First-principles data

RhPt5 (#12) (uniaxially strained by +2.4% along [100]) was studied in r²SCAN (remark: without LO-TO splitting), where its ω_max(Γ) equals 202 cm^-1.
Within PET-OMat-S (machine-learned potential), TiV2Co6Sn3 (#71) (under an applied pressure of 16 GPa) is found to have a softest optical mode frequency at q = 0 (negative if unstable) of 95.26 cm^-1.
TaV3S4Se4 (#156) was studied in r2SCAN+D3(BJ) (remark: doubtful), where its c44 equals 11.22 GPa and its Poisson's ratio (Voigt–Reuss–Hill average) equals 0.249.
Within GGA-PBEsol, Mg3HgZn4S8 (#156) is found to have a CBM effective mass of 0.19 m0.
Within HISS+SOC, CdSn2Se2Te (#156) (-3% (0001) biaxial strain) is found to have an average volume per atom of 27.8 Å3/atom.
Within MS-B86bl, W3VC2N2 (#166) is found to have a DOS near E_F (about ±0.2 eV) of 0.597 states/eV per atom.
In experiments on CrB2 (P6/mmm), the formation enthalpy is -119 kJ/mol (at 298 K, by solute-solvent drop calorimetry). CrB2 (P63/mmc) was studied in r2SCAN-L, where its enthalpy of formation equals -0.35 eV/atom.
Within r2SCAN+SOC, SrAg2Cu (#160) is found to have a DOS near E_F (about ±0.2 eV) of 0.369 states/eV per atom and a Fermi-surface average of v_F of 7.547 10⁵ m/s.
AgGaGe5 (#123) was studied in MACE-MPA-0 (machine-learned potential), where its c11 equals 63.72 GPa, its c12 equals 56.14 GPa, its c13 equals 56.37 GPa, its c33 equals 67.01 GPa and its c44 equals -7.71 GPa.
Within AK13, SrAl2Ge2O8 (P-3) is found to have a calculated band-gap energy of 5.95 eV.
Within r2SCAN+D3(BJ), Rh3P3I5F (P31m) is found to have a volumetric mass density of 6.002 g/cm3, a mean distance to the closest neighbouring atom of 2.418 angstrom, a unit-cell parameter a of 6.306 angstrom, a unit cell dimension c of 8.477 angstrom and a mean distance between the fluorine site and the 3 closest atoms of 2.326 angstrom.
Within EV93, Ti3MoRu4 (P4/mmm) is found to have a DOS near E_F (about ±0.2 eV) of 0.548 states/eV per atom.
KCuC2 (#123) was studied in SevenNet-l3i5 (machine-learned potential), where its c44 equals 1.02 GPa and its Poisson's ratio (Voigt–Reuss–Hill average) equals 0.327.
Within GGA-PBEsol, PbGeSn2S3Se (#6) is found to have a softest optical mode frequency at q = 0 (negative if unstable) of 42.78 cm^-1.
YAgSe2 (#12) was studied in HSE06, where its calculated band-gap energy equals 2.64 eV.
Within optB88-vdW, ordered Al0.5In0.5S (#166) is found to have a softest optical mode frequency at q = 0 (negative if unstable) of 41.68 cm^-1.
Within r²SCAN, Ga2S2Te (#9) is found to have an average volume per atom of 26.1 Å3/atom.
LaAlF6 (R-3) was studied in SevenNet-l3i5 (machine-learned potential), where its average volume per atom equals 17.0 Å3/atom.
VIr2Ga (Fm-3m) was studied in r2SCAN+SOC, where its DOS near E_F (about ±0.2 eV) equals 0.913 states/eV per atom, its largest atomic spin magnetic moment equals 1.622 μ_B and its largest absolute orbital contribution to an atom's magnetic moment equals 0.037 μ_B.
Within HSE06, Ta2Au (#140) (remark: doubtful: it includes the strain energy of another functional's geometry) is found to have an enthalpy of formation of 0.11 eV/atom.
Within r²SCAN, Zr2Ti3Ir (#166) is found to have a calculated band-gap energy of 0.00 eV.
Sn2Ge3C (#156) was studied in MS0, where its DOS near E_F (about ±0.2 eV) equals 0.100 states/eV per atom.
Within LDA, SrHe2TiF6 (#225) is found to have a Hill-averaged shear modulus G_H of 21.46 GPa, a Young's modulus (Voigt–Reuss–Hill average) of 57.77 GPa, a c11 of 166.1 GPa, a c12 of 10.60 GPa and a c44 of 5.39 GPa.
Within HSE06, Ga2AlP2Sb (I-4m2) (at 1.5 GPa) is found to have a calculated band-gap energy of 1.35 eV.
Within r²SCAN, CuGaSSe (#24) is found to have an average volume per atom of 20.1 Å3/atom.
Within PET-OMAD-S (machine-learned potential), In2SnPb (I-4m2) (+2% uniaxial strain along [010]) (remark: doubtful: it relaxed to a cell whose proportions differ from the given one's by over 8%) is found to have a softest optical mode frequency at q = 0 (negative if unstable) of 51.57 cm^-1.
Within r²SCAN, Zn2Sn2As3Sb (C2) (-2.4% biaxial strain in the (001) plane, other dimensions held) is found to have a softest optical mode frequency at q = 0 (negative if unstable) of 54.68 cm^-1.
Experimentally, LiN3 (C2/m) has a formation enthalpy of 10.8 kJ/mol (298 K). LiN3 (C2/m) was studied in GGA-PBEsol, where its enthalpy of formation equals -0.23 eV/atom.
Mg2ZrO4 (#12) was studied in GGA-PBEsol, where its bulk modulus equals 137 GPa.
Mo4InB2P (#187) was studied in r²SCAN, where its phonon-limited basal-plane resistivity at 300 K equals 23.01 μΩ cm, its ρ_c (phonon-limited, 300 K) equals 100.0 μΩ cm, its electron-phonon coupling parameter equals 0.621 and its electron mean free path at 300 K equals 4.444 nm.
Within BLYP, Ba2AlTaO6 (#225) is found to have a calculated direct band gap of 3.633 eV.
La4Zr4BiPb3 (#107) was studied in GGA-PBEsol, where its average volume per atom equals 28.6 Å3/atom.